| Crystal | Symmetry | System | Theory | Remark | Result | expt. |
|---|---|---|---|---|---|---|
| CsNaZnS2 | C2/c, monoclinic | - | HSE06 | - | calculated minimum vertical band gap 3.538 eV; hole effective mass m_h* harmonically averaged over directions 0.878 m0 | - |
| CrCo3S4 | P-43m, cubic | +2% biaxial strain in the (001) plane, other dimensions held | optB88-vdW | - | elastic strain energy 6.686 meV per atom; mean in-plane normal stress in the tension-positive convention 2.997 GPa | - |
| CsCdCl2Br | P4/mmm | - | BLYP | - | elastic stiffness constant C33 41.79 GPa; elastic stiffness constant C44 8.74 GPa; ν_H 0.297; longitudinal wave speed c_L in a polycrystal 3.174 km s⁻¹; transverse elastic wave velocity in the polycrystal 1.706 km s⁻¹; Debye temperature Θ_D from the average sound velocity 174.8 K | - |
| Nb3Ru2Mo3 | Immm, orthorhombic | - | MACE-MPA-0 (machine-learned potential) | without LO-TO splitting | maximum zone-center phonon frequency (no LO-TO splitting) 239 cm⁻¹ | - |
| CdZnGeSe4 | I-4, tetragonal | -4.5% biaxial strain in the (001) plane | HSE06 | - | atomic volume 24.8 Å³ per atom | - |
| Ag3InSnBi | R3 | - | LDA | - | calculated band gap 0.00 eV | - |
| Cs2ZrClBr5 | I4mm, tetragonal | - | TPSSh | - | calculated minimum vertical band gap 3.762 eV | - |
| ReSTe | P63mc | - | rev-vdW-DF2 | without LO-TO splitting | maximum zone-center phonon frequency (no LO-TO splitting) 370 cm⁻¹ | - |
| BaSrAl4O4Se4 | C222, orthorhombic | - | r²SCANh | - | calculated band gap 3.80 eV | - |
| TaMnIr2 | Pmmm | -0.75% biaxial strain in the (001) plane | r²SCAN | not the ground state | net magnetic moment μ 0.10 μ_B/atom | - |
| RhNi2Cu2Al5 | P4mm, tetragonal | +1% biaxial strain in the (001) plane, other dimensions held | HSE06 | - | calculated band gap 0.00 eV | - |
| WAs2 | C2/m, monoclinic | - | OFR2 | - | ΔE_f -0.09 eV atom⁻¹ | - |
| PdTi7Ge4 | P-3m1, trigonal | - | MACE-MPA-0 (machine-learned potential) | without LO-TO splitting | maximum zone-center phonon frequency (no LO-TO splitting) 276 cm⁻¹ | - |
| Lu4ZrAg5 | P4/mmm | +3.6% shear strain between [001] and [110] | HSE06 | - | density of states N(E) averaged over approximately E_F ± 0.2 eV 0.607 states/eV per atom; elastic strain energy 3.926 meV per atom; σ_shear 1.526 GPa | - |
| Zn2CdSe3 | Cmc2_1, orthorhombic | - | HSE06 | - | calculated minimum vertical band gap 2.036 eV | - |
| C6H4N2Se | P21/c | at 1.5 GPa | PET-OMAD-S+D3(BJ) (machine-learned potential) | - | atomic volume 10.2 Å³ per atom | C6H4N2Se (P21/c) at ambient pressure: volume 12.63 Å³/atom (291 K, diffraction) |
| Cd3PbS3Se | Amm2, orthorhombic | - | HSE06 | - | average electron effective mass 0.24 m0 | - |
| Ta2Pd4Au3 | C2/m, monoclinic | - | GGA-PBEsol | - | density of states N(E) averaged over approximately E_F ± 0.2 eV 0.325 states/eV per atom | - |
| V2CrS4Se2 | P3m1, trigonal | - | HSE06 | - | net magnetic moment μ 0.22 μ_B/atom | - |
| LiHfCoGe | F-43m, cubic | - | HSE06 | - | calculated minimum vertical band gap 2.471 eV; hole effective mass m_h* harmonically averaged over directions 0.977 m0; G_Hill 96.82 GPa; Hill-averaged Young's modulus 240.7 GPa; elastic stiffness constant C11 257.9 GPa; elastic stiffness constant C12 105.3 GPa | - |
| Nb2WS2Se4 | P3m1, trigonal | - | rev-vdW-DF2 | - | atomic volume 21.1 Å³ per atom | - |
| Zn4SSe3 | Pm | - | HSE06 | - | calculated band gap 2.51 eV | - |
| C4H10N4O2 | P21/c | - | r²SCAN+D3(BJ)-ATM | - | atomic volume 7.9 Å³ per atom | volume 8.16 Å³/atom (173 K, diffraction) |
| Ga3Al2N4P | R3m, rhombohedral | at 6 GPa | r²SCAN | - | atomic volume 12.1 Å³ per atom | - |
| BaHg2BiSb | P2_1/m, monoclinic | - | GGA-PBEsol | - | ΔE_f -0.44 eV atom⁻¹ | - |
| MoRu2Ni | P4/mmm, tetragonal | +1.6% uniaxial strain along [100] | HSE06 | - | density of states N(E) averaged over approximately E_F ± 0.2 eV 0.391 states/eV per atom; mean carrier speed at the Fermi energy 7.176 10⁵ m/s | - |
| GeTiO4 | C2, monoclinic | - | LDA | - | average electron effective mass 3.30 m0 | - |
| B20 PtAl | P213 | -1.6% uniaxial strain along [001] | HSE06 | - | atomic volume 14.4 Å³ per atom | - |
| Ba2MnZnO2SeS | P3m1 | - | SOGGA | - | calculated band gap 0.38 eV | - |
| BaPb2Te2Se | Immm, orthorhombic | - | GGA-PBEsol | doubtful | hole effective mass m_h* harmonically averaged over directions 0.213 m0 | - |
| WNi3 | P4/mmm, tetragonal | - | BEEF-vdW | - | density of states N(E) averaged over approximately E_F ± 0.2 eV 1.427 states/eV per atom; mean carrier speed at the Fermi energy 2.377 10⁵ m/s | - |
| ScInGa2O6 | Imm2, orthorhombic | - | GGA-PBEsol | - | ΔE_f -2.27 eV atom⁻¹ | - |